{"compound": "HfRh3", "space_group": "Pm-3m", "method": "optB86b-vdW", "magnetic moment per atom [μ_B/atom]": 0.00}
{"compound": "Cs2HfF6", "space_group": "P-3m1", "method": "optB86b-vdW", "length of lattice vector a [Å]": 6.365, "lattice constant c [Å]": 4.967, "observed": "a = 6.39, c = 5 Å (diffraction)"}
{"compound": "cubic BAs", "space_group": "F-43m", "system": "on the r2SCAN structure", "method": "PBE0", "computed Eg (direct) [eV]": 4.77, "observed": "smallest direct gap 4.12 eV (298 K, ellipsometry)"}
{"compound": "zircon-type lutetium phosphate", "method": "HSE06+D3", "bulk modulus [GPa]": 166, "observed": "bulk modulus 169.3 GPa (Hill average of elastic constants measured by Brillouin scattering)"}
{"compound": "cesium antimony bromide", "space_group": "P3̄m1, no. 164", "system": "at the r2SCAN+rVV10 geometry", "method": "PBE0", "computed Eg (direct) [eV]": 3.02, "observed": "optical gap 2.66 eV (powder, exciton absorption peak)"}
{"compound": "potassium niobate", "space_group": "Pm3̄m, no. 221", "method": "BLYP", "computed Eg (direct) [eV]": 2.18}
{"compound": "β-lithium aluminide", "space_group": "Fd3̄m, no. 227", "method": "HSE", "mean atomic volume [Å3/atom]": 15.8}
{"compound": "lead tetraborate", "space_group": "Pmn2₁, no. 31", "method": "r2SCANh", "formation energy from the elements [eV/atom]": -2.44, "observed": "formation enthalpy -2858 kJ/mol (298 K)"}